DFT results

formula	space group	case	theory	remark	volume per atom [A^3/atom]	experiment
CrFeIr2	Pmmm	-	DFT (r2SCAN)	doubtful: it relaxed to a cell whose proportions differ from the given one's by over 8%	13.5	-
Ga4Al3InAs6Sb2	Cm	-	DFT-PBEsol	-	25.0	-
FeCu12In3	P4/mmm	+4.5% uniaxial strain along [100]	DFT (r2SCAN)	-	13.4	-
Eu$_2$Tb$_3$BSi$_3$	P6$_3$/mcm, no. 193	-	PBE+U	-	24.1	-
ZnGeSb2	R3m	-	DFT-PBEsol	-	28.1	-
LaKAs	Imm2, no. 44	external pressure of 6 GPa	PET-MAD-S 1.6 (machine-learned potential)	-	27.1	-
SnHfS$_3$Se	Pm, no. 6	-	rev-vdW-DF2	-	23.6	-
PoCl$_2$	P4/mmm, no. 123	initial symmetry P4/mmm	HISS	-	27.2	PoCl2 (Pmmm): volume 23.77 Å³/atom (diffraction)
CeSi	Pnma, no. 62	under uniaxial strain of +1.6% in the [010] direction	SevenNet-l3i5 (machine-learned potential)	-	23.3	unstrained CeSi (Pnma): volume 24.42 Å³/atom (diffraction)
Na$_2$CsSbSe$_4$	I$\bar{4}$2m, no. 121	under uniaxial strain of -0.8% in the [100] direction	mBEEF	-	34.7	-
Pt3BiSb2	Cmcm	-	hybrid DFT (HSE06)	-	21.3	-
Ag$_2$SrBaPSb	Imm2, no. 44	-	DFT (r2SCAN)	-	27.6	-
Mn$_2$P	P6$_3$/mmc, no. 194	-	DFT-PBEsol	doubtful: it relaxed to a cell whose proportions differ from the given one's by over 8%	10.9	Mn2P (P-62m): volume 12.26 Å³/atom (diffraction)
KHoSe$_2$	R$\bar{3}$m, no. 166	-	PET-OMat-S (machine-learned potential)	-	29.3	-
HfSrSb$_2$O$_8$	P$\bar{3}$m1, no. 164	-	DFT-PBEsol	-	16.7	-
C$_{18}$H$_8$N$_4$O$_2$	C2/m, no. 12	external pressure of 4 GPa	rVV10	-	8.4	C18H8N4O2 (C2/m) at ambient pressure: volume 10.04 Å³/atom (296 K, diffraction)
AlFe$_2$Ge	P4/mmm, no. 123	P4/mmm-type order, 67% pairs of dissimilar atoms	PET-OMat-S (machine-learned potential)	-	11.7	-
ZnHg$_3$Se$_3$Te	Pmm2, no. 25	-	DFT (r2SCAN)	-	29.3	-
inverse Heusler CoFe$_2$Ge	-	(110) in-plane biaxial strain of -2%	DFT-PBEsol	-	10.9	-
ordered SnSe$_{0.25}$S$_{0.75}$	Pm, no. 6	-	PET-MAD-S 1.6 (machine-learned potential)	-	25.8	-
3C-SiC	F-43m	-1% biaxial strain in the (111) plane	PET-OMAD-S (machine-learned potential)	-	10.2	unstrained SiC (F-43m): volume 10.35 Å³/atom (diffraction)
VNb$_2$S$_2$Se$_4$	P3m1, no. 156	-	r²SCAN+D3(BJ)	-	21.2	-
Nb3Co2Cu	P4/mmm	-	MACE-MPA-0 (machine-learned potential)	-	14.6	-
Al$_2$AuCo$_2$IrMn$_2$	Imma, no. 74	-	SevenNet-l3i5 (machine-learned potential)	doubtful: it relaxed to a cell whose proportions differ from the given one's by over 8%	13.6	-
ordered LaAs$_{0.5}$Sb$_{0.5}$	R$\bar{3}$m, no. 166	-	DFT-PBEsol	-	30.9	-
AlGa$_2$Ni$_6$	C2/m, no. 12	-	MACE-MPA-0 (machine-learned potential)	-	11.8	-
Ir$_3$Mn$_2$Cr	Amm2, no. 38	-	DFT-PBEsol	-	12.4	-
AuRbF$_6$	R$\bar{3}$, no. 148	(0001) in-plane biaxial strain of +0.5%	vdW-DF-C09	-	15.5	-
PtFeP$_6$	C2/m, no. 12	-	DFT-PBEsol	-	15.2	-
Rh$_2$Y$_5$O$_{12}$	C2/m, no. 12	-	DFT-PBEsol	-	12.9	-
AuNi4In	Cmmm	-	DFT-PBEsol	-	12.9	-
SnClI	Pnma, no. 62	-	r²SCAN+rVV10	-	31.6	-